Compound & Symmetry & System & Functional & Result & observed \\
\hline
NiPd$_{2}$Cu & #123 & double counting: fixed, bands: pbesol, kelvin: 600 & PBEsol+DMFT at 600 K with a fixed double counting, paramagnetic & paramagnet's gap by DMFT 0.0 eV; mass enhancement by DMFT 1.87; electronic heat capacity coefficient γ by DMFT, per formula unit 34.5 mJ/(mol K²); paramagnet's largest lasting local moment along one axis by DMFT 0.64 μB; largest instantaneous local moment along one axis by DMFT 1.07 μB & - \\
Cu5RuO4 & P2/m & - & r²SCAN & formation energy -0.52 eV per atom & - \\
stannite Cu2HgSiTe4 & I-42m & - & r2SCANh & net magnetic moment 0.00 μB per atom & - \\
(010)-oriented C$_{24}$H$_{20}$O$_{2}$N$_{8}$S$_{16}$ surface & #2 & - & r2SCAN+rVV10 & surface energy 0.11 J/m² & - \\
CoAlO$_{3}$ & #14 & no spin & r2SCAN+U & volume 8.7 Å³ per atom & - \\
MnPdGa & #194 & - & r²SCAN & shear modulus 47 GPa; Young's modulus 126 GPa & - \\
K$_{5}$Ti$_{6}$Te$_{12}$ & #12 & double counting: fixed, bands: pbesol, kelvin: 600 & PBEsol+DMFT at 600 K with a fixed double counting, paramagnetic & paramagnet's gap by DMFT 0.0 eV; mass enhancement by DMFT 1.67; electronic heat capacity coefficient γ by DMFT, per formula unit 119.5 mJ/(mol K²); paramagnet's largest lasting local moment along one axis by DMFT 0.61 μB; largest instantaneous local moment along one axis by DMFT 1.64 μB & - \\
FeAl$_{2}$ & #123 & - & r²SCAN & theoretical band gap 0.00 eV & - \\
MnP & P63/mmc & - & r²SCAN & largest atomic moment 3.31 μB; magnetisation 0.00 T; size of the spin polarisation at Fermi level 0.00 %; lead of parallel spins over the best other order -46 meV per magnetic atom & MnP (Pnma): ordered moment = 1.3 μB (for Mn), saturation moment per atom = 0.6 μB \\
PtTi4N3 & P63/mmc & - & r²SCAN & density 8.05 g/cm³; cohesive energy 6.50 eV/atom; states at Fermi level 0.474 per eV per atom & - \\
VMn$_{6}$C$_{3}$ & #186 & - & r²SCAN & density 6.95 g/cm³; energy above competing phases 148 meV/atom; cohesive energy 4.72 eV/atom; states at Fermi level 0.45 per eV per atom & - \\
AcS$_{2}$ & #127 & - & r²SCAN & net magnetic moment 0.00 μB per atom & - \\
CoAlB$_{3}$O$_{7}$(OH) & #215 & - & the RPA on the volume (on r2SCAN's orbitals) & volume by the RPA 7.15 Å³ per atom & - \\
Fe$_{2}$MoO$_{6}$ & #9 & - & LDA+U, by the generalised Bloch theorem & gain of a spin spiral over the lowest collinear order, by the generalised Bloch theorem 8.1 meV per magnetic atom; period of the spin spiral, by the generalised Bloch theorem 14 Å & - \\
La5Al12 & Immm & - & r²SCAN & volume 24.2 Å³ per atom & - \\
KYSe$_{2}$ & #166 & - & r2SCAN+rVV10 & formation energy -2.06 eV per atom & - \\